optB88-vdW run on ScNbAs2Cl2 in P-6m2 finished: density of states within about 0.2 eV of the Fermi level = 0.632 states/eV per atom
LDA run on Mn2PdSSe2 in P3m1, No. 156, using the Mn2NiSSe2 cell parameters finished: density of states within about 0.2 eV of the Fermi level = 0.662 states/eV per atom, spin polarisation near the Fermi level = -11.53 %, largest spin moment on one atom = 3.518 μB
PBE run on AgPNCl in R3m, No. 160 finished: density of states within about 0.2 eV of the Fermi level = 0.349 states/eV per atom, mean Fermi velocity = 3.881 10⁵ m/s
r²SCAN run on rutile WO2 in P42/mnm, No. 136 finished: density of states within about 0.2 eV of the Fermi level = 0.270 states/eV per atom
PBEsol run on TlNbSn2 in P63mc, No. 186, using the TlNbGe2 cell parameters finished: density of states within about 0.2 eV of the Fermi level = 0.820 states/eV per atom
r²SCAN run on PbGe4 in I-4m2, No. 119, (001) plane strained biaxially by +1.2% (remark: doubtful) finished: density of states within about 0.2 eV of the Fermi level = 0.076 states/eV per atom
PBE run on rock-salt HfN finished: density of states within about 0.2 eV of the Fermi level = 0.308 states/eV per atom, mean Fermi velocity = 10.74 10⁵ m/s, shear modulus (Hill average) = 162.6 GPa, Young's modulus (Hill average) = 406.2 GPa, elastic constant C11 = 584.8 GPa, elastic constant C12 = 112.2 GPa [lab value: shear modulus 202 GPa (cubic), Young's modulus 411 GPa (rock salt), C11 679 GPa (295 K, neutron scattering), C12 119 GPa (295 K, neutron scattering)]
PBEsol run on EuZnSi in Immm, No. 71, (100) plane strained biaxially by -0.8% finished: density of states within about 0.2 eV of the Fermi level = 1.680 states/eV per atom, spin polarisation near the Fermi level = 89.15 %, largest spin moment on one atom = 6.495 μB
vdW-DF run on NaKCoF4 in I4mm, on the lattice of NaKMnF4 finished: density of states within about 0.2 eV of the Fermi level = 0.804 states/eV per atom, spin polarisation near the Fermi level = -100 %, largest spin moment on one atom = 2.680 μB
PBE run on Ni5AuSn2 in Amm2, No. 38, under uniaxial strain of -4.5% in the [010] direction finished: density of states within about 0.2 eV of the Fermi level = 0.535 states/eV per atom
PBE run on Pb2ZrRuO6 in P4mm finished: density of states within about 0.2 eV of the Fermi level = 0.292 states/eV per atom, spin polarisation near the Fermi level = -57.34 %, largest spin moment on one atom = 1.328 μB
revPBE run on Mo2PtNiSi4 in Pm, No. 6, using the Ti2PtNiSi4 cell parameters finished: density of states within about 0.2 eV of the Fermi level = 0.780 states/eV per atom
r²SCAN run on Cu4InGe in P-6m2 finished: density of states within about 0.2 eV of the Fermi level = 0.289 states/eV per atom
PBE run on Ni4GeSi3 in Pm, No. 6, (001) plane strained biaxially by +2% finished: density of states within about 0.2 eV of the Fermi level = 0.273 states/eV per atom, energy relative to the unstrained cell = 8.526 meV/atom, mean in-plane stress, positive in tension = 5.109 GPa
BLYP run on VMoTe4, sheet finished: density of states within about 0.2 eV of the Fermi level = 0.492 states/eV per atom
PBE run on TaTiCN in R3m, No. 160 finished: density of states within about 0.2 eV of the Fermi level = 0.329 states/eV per atom, mean Fermi velocity = 6.796 10⁵ m/s